DFT results

Mn₃TeO₆ (R3̄, #148), (112̄0) biaxial strain, ε = -0.75%; DFT (PBEsol) (remark: not the ground state); maximum spin magnetic moment on a single atom 4.434 μB; strain energy 0.886 meV per atom; avg. in-plane stress (+ = tension) -1.368 GPa
MnLi₂F₆ (P3̄m1, #164); DFT (PBEsol); maximum spin magnetic moment on a single atom 2.721 μB
VTaO4 (P-4m2), at 2.5 GPa; DFT (PBEsol); maximum spin magnetic moment on a single atom 1.831 μB
VHfO₄ (P2₁/c, #14); LAK; maximum spin magnetic moment on a single atom 1.024 μB
W₂NiLi₂O₈ (P1̄, #2); HSE06 hybrid DFT; maximum spin magnetic moment on a single atom 1.723 μB; vs experiment: ordered moment 1.8 μB (for Ni, at 1.5 K, by neutron diffraction, on a powder)
MnCl₂, atomically thin sheet; LDA+U (remark: not the ground state); maximum spin magnetic moment on a single atom 4.565 μB
AlMnF₅ (Cmcm, #63), AFM stacking of FM (001) layers; mBJ; maximum spin magnetic moment on a single atom 4.697 μB; vs experiment: AlMnF5 (phase not stated): ordered moment 4.05 μB (for Mn, 1.2 K)
IrMn (P4/mmm), +1.5% uniaxial strain along [110]; DFT (PBEsol) (remark: doubtful); maximum spin magnetic moment on a single atom 1.094 μB
CoCs₂SiO₄ (Cmc2₁, #36), AFM stacking of FM (001) layers; DFT (PBEsol); maximum spin magnetic moment on a single atom 2.436 μB; energy relative to the ferromagnetically initialized state -5.16 meV per Co atom
FeMg₃Si₂O₈ (Pmc2₁, #26), (001) biaxial strain, ε = +2%; RPBE; maximum spin magnetic moment on a single atom 3.646 μB
CrSbO3 (R3c); r2SCAN meta-GGA; maximum spin magnetic moment on a single atom 2.870 μB
NiRbCs₂F₅ (P4/mbm, #127); r2SCAN meta-GGA; maximum spin magnetic moment on a single atom 1.720 μB